Simulation summary

| compound | symmetry | system | functional | remark | result | expt. |
|---|---|---|---|---|---|---|
| Mn3Sn | P63/mmc | +1% biaxial strain in the (0001) plane, other dimensions held | DFT (PBE) | - | largest atomic spin magnetic moment 1.847 Bohr magnetons | unstrained Mn3Sn (P63/mmc): ordered moment 3 μB (for Mn, by neutron diffraction) |
| BaSrTi2O6 | Fm-3m | +3.38% shear strain between [001] and [110] | optB88-vdW | - | direction-averaged hole mass m_h (harmonic mean) 1.174 mₑ; strain energy 5.544 meV/atom; shear stress σ_s 4.157 GPa | - |
| PdSe2O5 | C2/c | - | rev-vdW-DF2 | - | volume 14.5 Å³/atom | volume 14.49 Å³/atom (193 K, diffraction) |
| Zn3MgO4 | Pmm2 | under uniaxial strain of -0.8% in the [100] direction | PBE+U | - | volume 11.4 Å³/atom | - |
| TiZrCa2O6 | P4/mmm | - | DFT (PBE) | - | volume 13.0 Å³/atom | - |
| SnGeN2 | Ima2 | under biaxial strain of +1% in the (001) plane, other dimensions fixed | PBE+D3 | - | direction-averaged hole mass m_h (harmonic mean) 0.648 mₑ | - |
| NbTiC2 | P4/mmm | - | MS2 | - | electronic DOS in a window of about ±0.4 eV centered on the Fermi energy 0.310 states/eV per atom | - |
| Cd4SSe2Te | P3m1 | - | PBE+D3 | doubtful: the gap is so narrow that the bands may be crossed or inverted | computed E_g (direct) 0.094 eV | - |
| MnFe2Ni9 | P-3m1 | - | SevenNet-0 (machine-learned potential) | - | C44 50.21 GPa; VRH Poisson's ratio 0.354; longitudinal sound velocity v_l (polycrystalline) 5.456 km s⁻¹; transverse wave speed c_T in a polycrystalline solid 2.595 km s⁻¹; Debye temperature from elastic constants 389.3 K | - |
| V4KO8 | Cm | - | PBE+U | - | length of lattice vector a 14.07 Å; b lattice parameter 3.077 Å; cell parameter along the c axis 9.935 Å; β angle of the conventional unit cell 134.3 degrees | - |
| RuRhCo8 | P3m1 | +1% uniaxial strain along [11-20] | DFT (PBE) | - | electronic DOS in a window of about ±0.2 eV centered on the Fermi energy 1.037 states/eV per atom; DOS spin polarization near E_F -37.60 %; largest atomic spin magnetic moment 1.742 Bohr magnetons; strain energy 0.969 meV/atom; tension-positive uniaxial stress 2.778 GPa | - |
| Sc2CS | P3m1 | - | DFT (PBEsol) | - | density 2.859 g/cm3; length of lattice vector a 3.765 Å; average first-shell bond length around the Sc site 2.192 Å | - |
| MoS2 | - | sheet | PBE+SOC | - | ionization energy 5.86 eV | - |
| ReWS3Se | P3m1 | - | DFT-LDA | - | electronic DOS in a window of about ±0.2 eV centered on the Fermi energy 0.402 states/eV per atom | - |
| ferroelectric orthorhombic ZrO2 | - | +1% equibiaxial strain in (100) | rigid-ion Morse (force field) | - | strain energy 3.781 meV/atom; mean in-plane stress σ_∥ (positive = tensile) 5.263 GPa | - |
| zinc-blende InSb | F-43m | +2% uniaxial strain along [110], other dimensions held | PBE+D3 | - | strain energy 3.089 meV/atom; tension-positive uniaxial stress 1.366 GPa | - |
| Al2B2N3As | Pmm2 | at p = 4 GPa | rVV10 | - | largest As–ligand distance in the first coordination shell 2.008 Å; volumetric change -10.48 % | - |
| Ti2WHfO8 | Pm | under biaxial strain of +1% in the (001) plane, other dimensions fixed | DFT (PBE) | doubtful | electronic DOS in a window of about ±0.4 eV centered on the Fermi energy 0.434 states/eV per atom | - |
| Ti | Fm-3m | - | DFT (PBEsol) | - | C44 61.45 GPa | - |
| Ga4TeSe3 | P3m1 | at p = 1 GPa | PBE+D3(BJ) | - | volumetric change -3.062 % | - |
| cubic Mg2Ge | - | at p = 0.5 GPa | r2SCAN meta-GGA | - | length of lattice vector a 6.334 Å; density 3.170 g/cm3; mean nearest-neighbor separation 2.743 Å; shortest bond length from Mg to its first coordination sphere 2.743 Å; largest Mg–ligand distance in the first coordination shell 2.743 Å; volumetric change -0.946 % | Mg2Ge (Fm-3m) at ambient pressure: a = 6.38 Å (300 K); Mg2Ge (cubic, Fm-3m) at ambient pressure: density 3.09 g/cm³ |
| AlGaIn2O6 | P-6m2 | -1.5% equibiaxial strain in (0001) | MACE-MPA-0 (machine-learned potential) | - | strain energy 5.032 meV/atom; mean in-plane stress σ_∥ (positive = tensile) -4.762 GPa | - |
| SrBa2F6 | P-3m1 | +3.38% shear strain between [0001] and [11-20] | rev-vdW-DF2 | doubtful: it includes the strain energy of another functional's geometry | strain energy 1.894 meV/atom | - |
| fluorite-type LaH2 | - | initial structure: fluorite | PW91 | - | formation energy -0.65 eV per atom | formation enthalpy -207.5 kJ/mol |